Calculated properties

We ran r²SCAN on the Er-Rh-In compound ErRhIn (P-62m) and found that its V/N is 21 A^3/atom. As measured, it has a volume of 20.59 Å³/atom (diffraction).